DFT results

We ran DFT (LDA) on a sheet of ScTeCl (+1% uniaxial strain along a shortest lattice vector) and found that its EA is 5.08 eV.

When tetragonal CaMnIrP$_{2}$ (#119) is calculated with AM05 (remark: doubtful: it includes the strain energy of another functional's geometry), the heat of formation is -0.88 eV per atom.

When trigonal Mn$_{2}$ZnTe$_{3}$ (#164) is calculated with DFT-PBEsol, the lattice parameter along the a axis is 3.905 Å, the cell length c is 9.945 Å, the density ρ is 7.055 g/cm^3, the avg. NN distance r$_{NN}$ is 2.782 Å, the shortest Mn–X distance (X in the first shell) is 2.765 Å and the maximum first-shell Mn–neighbour separation r$_{max}$ is 2.773 Å.

We ran DFT-PBE on rhombohedral ordered CdS$_{0.8}$Se$_{0.2}$ (#160) (pressure: 6 GPa) and found that its cell volume per atom is 24.4 A^3/atom.

We ran DFT-PBEsol on Zn2SSe (P3m1) (+1.5% biaxial strain in the (0001) plane) and found that its lowest zone-center optical phonon frequency (negative if imaginary) is 33.87 cm^-1, its average high-frequency dielectric constant is 6.742 and its isotropically averaged refractive index n(λ → ∞) is 2.597.

When trigonal HfSiO$_{4}$ (#164) (pressure: 0.5 GPa) is calculated with CHGNet 0.3.0 (machine-learned potential), the cell volume per atom is 22.5 A^3/atom. In experiments on HfSiO4 (I41/amd) at ambient pressure, the volume is 10.73 Å³/atom (diffraction).

We ran r2SCAN+rVV10 on Ti2SiGe (C2/m) and found that its electronic density of states near the Fermi level (within about 0.2 eV) is 0.489 states/eV per atom and its avg. Fermi velocity v$_{F}$ is 3.653 10⁵ m/s.

When cubic ZnSe is calculated with HSE06@PBE, the calculated band-gap energy is 2.39 eV. When ZnSe (F-43m) is measured, the band gap is 2.67 eV (300 K, direct).